Simulation summary

In the lab, SbF3 (Ama2) shows a volume of 16.76 Å³/atom (diffraction). SbF3 (Ama2) was studied in MACE-MPA-0+D3(BJ) (machine-learned potential), where its volume equals 16.9 Å³ per atom.

ZnMnP (P4/nmm) was studied in MACE-MPA-0 (machine-learned potential), where its elastic constant C44 equals 38.18 GPa, its Poisson's ratio (Hill average) equals 0.340, its longitudinal speed of sound in a polycrystal equals 5.621 km/s, its transverse speed of sound in a polycrystal equals 2.769 km/s and its elastic Debye temperature equals 391.1 K.

Within vdW-DF3-opt1, As2 Ba1 Mg1 (P-6m2) is found to have a formation energy of -0.75 eV per atom.

Within rVV10, Pt2 S2 Se4 Zr1 (P3m1) (applied [11-20]–[1-100] shear of +3%) is found to have a density of states within about 0.2 eV of the Fermi level of 0.143 states/eV per atom, an energy relative to the unstrained cell of 3.112 meV/atom and a shear stress of 1.495 GPa.

Within PBEsol, TaAuAl (P-62m) is found to have an elastic constant C33 of 235.5 GPa, an elastic constant C44 of 78.80 GPa, a Poisson's ratio (Hill average) of 0.374, a longitudinal speed of sound in a polycrystal of 4.271 km/s, a transverse speed of sound in a polycrystal of 1.918 km/s and an elastic Debye temperature of 252.5 K.

Within SevenNet-0 (machine-learned potential), Mg2Sc6CO (Fm-3m) (remark: without LO-TO splitting) is found to have a highest zone-center phonon of 531 cm⁻¹.

In1 Ir1 Mg1 Zr1 (F-43m) was studied in LDA, where its elastic constant C44 equals 102.4 GPa and its Poisson's ratio (Hill average) equals 0.339.

Hf2NiAu (P4mm) was studied in PBEsol, where its bulk modulus equals 153 GPa.

Au2AgAl (Cmmm) was studied in HSE03+SOC, where its volume equals 16.8 Å³ per atom.

Within PBEsol, Al1 H5 K2 (P4/mmm) (remark: without LO-TO splitting) is found to have a highest zone-center phonon of 1498 cm⁻¹.

Mo1 Pd3 (I4/mmm) was studied in MACE-MPA-0 (machine-learned potential), where its shear modulus (Hill average) equals 90.64 GPa, its Young's modulus (Hill average) equals 236.7 GPa, its elastic constant C11 equals 281.0 GPa, its elastic constant C12 equals 169.1 GPa, its elastic constant C13 equals 159.1 GPa and its elastic constant C33 equals 288.6 GPa.

Al3 As2 Cu1 Te2 (P-4m2) was studied in PBEsol, where its lowest optical phonon at the zone centre (negative if imaginary) equals 49.60 cm⁻¹.

Cu2 In1 O4 Y1 (P-3m1) (m/n superlattice, m = 1, n = 1) was studied in HSE06, where its theoretical band gap equals 1.94 eV.

Mo1 Nb1 Se1 Te3 (P3m1) ((0001)-plane biaxial strain: +3%) was studied in N12-SX, where its largest spin moment on one atom equals 0.391 μB.

Experiment gives unstrained PbSe (rocksalt, Fm-3m) a smallest direct gap of 0.29 eV (300 K). Within PBEsol, rock-salt PbSe (Fm-3m) (+2.4% biaxial strain in the (110) plane, other dimensions held) is found to have a theoretical smallest direct gap of 0.316 eV.

C1 N1 Nb2 (Pmmn) was studied in PBEsol, where its density of states within about 0.2 eV of the Fermi level equals 0.417 states/eV per atom.

Within r2SCAN, Ag1 Cu2 P1 Se4 (I-42m) (remark: without LO-TO splitting) is found to have a highest zone-center phonon of 364 cm⁻¹.

Within PBEsol, Al3AsSb2 (Imm2) is found to have a volume of 27.0 Å³ per atom.

Lu1 P1 Pt1 (P-6m2) was studied in r2SCAN+SOC, where its density of states within about 0.2 eV of the Fermi level equals 0.333 states/eV per atom and its mean Fermi velocity equals 6.290 10⁵ m/s.

Experiment gives RuO2 (rutile, P42/mnm) a highest zone-centre phonon of 716 cm⁻¹ (single crystal, B2g, highest of Raman-active modes only, Raman scattering). Within PBEsol, RuO2 (Pa-3) (remark: without LO-TO splitting) is found to have a highest zone-center phonon of 625 cm⁻¹.

Within PBEsol, Mo3Al5 (Cmmm) is found to have an elastic Debye temperature of 481.4 K.

Ni1 Sb1 Ta1 (P63/mmc) was studied in PBEsol, where its lowest optical phonon at the zone centre (negative if imaginary) equals 40.53 cm⁻¹.

Al2 Co2 Si1 (P-3m1) was studied in PBEsol, where its density of states within about 0.2 eV of the Fermi level equals 0.609 states/eV per atom, its shear modulus (Hill average) equals 100.8 GPa, its Young's modulus (Hill average) equals 253.1 GPa, its elastic constant C11 equals 303.2 GPa, its elastic constant C12 equals 136.1 GPa and its elastic constant C13 equals 90.66 GPa.

Within HSE06, Hg8 S3 Se1 Te4 (P3m1) (at the lattice parameters of Cd8S3SeTe4) is found to have a theoretical band gap of 0.00 eV.

In the lab, B1 Mn1 (Pnma) shows a band gap of 0 eV (a metal, no gap). Within HSE06, B1 Mn1 (Cmcm) is found to have a theoretical band gap of 0.00 eV.

Co2 Ge2 Sr1 (I4/mmm) was studied in SevenNet-l3i5 (machine-learned potential), where its formation energy equals -0.44 eV per atom.

ordered Zr0.5Ti0.5Si (Amm2) was studied in PET-MAD-S 1.6 (machine-learned potential), where its volume equals 16.3 Å³ per atom.

Within PBEsol, Br4 Cr1 Rb2 (I4/mmm) is found to have a theoretical band gap of 0.00 eV.

Within r2SCAN, In1 Ni3 Sn2 (P6/mmm) ((0001)-plane biaxial strain: +3%) is found to have a lattice constant a of 5.435 Å, a lattice constant c of 4.159 Å, a density of 8.247 g/cm³, a mean distance to the nearest neighbour of 2.624 Å, a shortest distance from Sn to its first shell of neighbours of 2.605 Å and a longest distance from Sn to its first shell of neighbours of 2.605 Å.

Within HSE06, AlPS2Se2 (C2) is found to have an electron effective mass of 0.70 electron masses.

Cd3 Hg3 Se2 Te4 (Cm) (uniaxial [010] strain of +2.4%, laterally clamped) was studied in HSE06, where its theoretical smallest direct gap equals 0.587 eV.

Experimentally, unstrained CdSe (P63mc) has a volume of 28.05 Å³/atom (diffraction). Within HSE06, wurtzite CdSe ((10-10)-plane biaxial strain: +2%) is found to have a volume of 29.6 Å³ per atom.